DFT results

## rock-salt SnSe (space group Fm-3m)
LDA results
bulk modulus B0: 63 GPa
measured: SnSe (Pnma): bulk modulus = 31 GPa (isothermal)

## barium cadmium titanium selenide (BaCdTiSe₄) (space group P4/nbm)
PBEsol results
bulk modulus B0: 28 GPa

## Al₃SbAs₂ (space group I4̄m2)
PET-OMat-S (machine-learned potential) results
bulk modulus B0: 60 GPa

## LuMn2O6 (space group P-31m)
SevenNet-0 (machine-learned potential) results
bulk modulus B0: 145 GPa